{"formula": "monoclinic LiMn3NaO6", "sg": "C2", "case": "+2% uniaxial deformation along [100]", "xc": "GGA-PBEsol", "unit-cell edge length a [Å]": 5.413, "unit-cell parameter b [Å]": 8.393, "lattice constant c [Å]": 5.503, "density [g cm⁻³]": 4.144, "⟨dNN⟩ [Å]": 1.952, "distance from manganese to the closest atom in its first coordination shell [Å]": 1.876}
{"formula": "trigonal Mn2Ni2O9W2", "sg": "P-3c1", "xc": "PBE+U", "unit-cell edge length a [Å]": 5.266, "lattice constant c [Å]": 14.37}
{"formula": "TiNbCo6", "sg": "P4/mmm", "case": "+2% uniaxial strain along [001]", "xc": "GGA-PBEsol", "unit-cell edge length a [Å]": 3.533, "lattice constant c [Å]": 7.232, "density [g cm⁻³]": 9.094, "⟨dNN⟩ [Å]": 2.498, "distance from titanium to the closest atom in its first coordination shell [Å]": 2.498, "maximum first-shell bond length around titanium [Å]": 2.509}
{"formula": "trigonal N3Nb2Zr", "sg": "P-3m1", "xc": "GGA-PBEsol", "unit-cell edge length a [Å]": 3.137, "lattice constant c [Å]": 7.661, "density [g cm⁻³]": 8.113, "⟨dNN⟩ [Å]": 2.208, "distance from niobium to the closest atom in its first coordination shell [Å]": 2.199, "maximum first-shell bond length around niobium [Å]": 2.200}
{"formula": "cubic AgMg2Zn", "sg": "Fm-3m", "xc": "GGA-PBE", "unit-cell edge length a [Å]": 6.639, "density [g cm⁻³]": 5.036, "⟨dNN⟩ [Å]": 2.875}
{"formula": "orthorhombic B10Eu2Rh14Sr3", "sg": "Fmmm", "xc": "PBE+U", "unit-cell edge length a [Å]": 5.629, "unit-cell parameter b [Å]": 9.936, "lattice constant c [Å]": 28.92}
{"formula": "InGaSb2", "sg": "P3m1", "xc": "GGA-PBEsol", "unit-cell edge length a [Å]": 4.472, "lattice constant c [Å]": 21.90, "density [g cm⁻³]": 5.620, "⟨dNN⟩ [Å]": 2.703, "shortest Ga nearest-neighbor distance [Å]": 2.649}
{"formula": "orthorhombic O2SSnTi", "sg": "Pmm2", "case": "under 5 GPa", "xc": "GGA-PBEsol", "unit-cell edge length a [Å]": 3.801, "unit-cell parameter b [Å]": 4.800, "lattice constant c [Å]": 3.944, "density [g cm⁻³]": 5.322, "⟨dNN⟩ [Å]": 2.106, "S-site bond length averaged over the 2 nearest neighbours [Å]": 2.405}
{"formula": "BiRuO3", "sg": "R3c", "xc": "GGA-PBE", "unit-cell edge length a [Å]": 5.795, "lattice constant c [Å]": 12.74, "density [g cm⁻³]": 9.628, "⟨dNN⟩ [Å]": 2.129, "distance from oxygen to the closest atom in its first coordination shell [Å]": 2.066, "maximum first-shell bond length around oxygen [Å]": 2.078}
{"formula": "HfS3", "sg": "P21/m", "xc": "PBE+D3(BJ)", "unit-cell edge length a [Å]": 5.045, "unit-cell parameter b [Å]": 3.573, "lattice constant c [Å]": 8.876, "density [g cm⁻³]": 5.747, "⟨dNN⟩ [Å]": 2.333, "β (conventional cell) [degrees]": 97.14, "experimental value": "a = 5.114, b = 3.608, c = 8.974 Å (monoclinic ZrSe3-type, powder XRD, on the paper's own axes), density 5.7 g/cm³"}
{"formula": "beta-dimolybdenum nitride", "case": "(110)-plane biaxial strain: +2%", "xc": "GGA-PBE", "unit-cell edge length a [Å]": 4.261, "lattice constant c [Å]": 8.176, "density [g cm⁻³]": 9.217, "⟨dNN⟩ [Å]": 2.113, "distance from molybdenum to the closest atom in its first coordination shell [Å]": 2.113, "maximum first-shell bond length around molybdenum [Å]": 2.132, "experimental value": "unstrained Mo2N (tetragonal, I41/amd): a = 4.21, c = 8.06 Å; unstrained Mo2N (β, tetragonal, I41/amd): density 9.3 g/cm³"}
{"formula": "Bi2Sb2S3Te3", "sg": "Cm", "case": "-2% biaxial strain in the (010) plane", "xc": "PBE+D3(BJ)", "unit-cell edge length a [Å]": 19.10, "unit-cell parameter b [Å]": 4.190, "lattice constant c [Å]": 7.000, "density [g cm⁻³]": 6.817, "⟨dNN⟩ [Å]": 2.803, "distance from antimony to the closest atom in its first coordination shell [Å]": 2.642}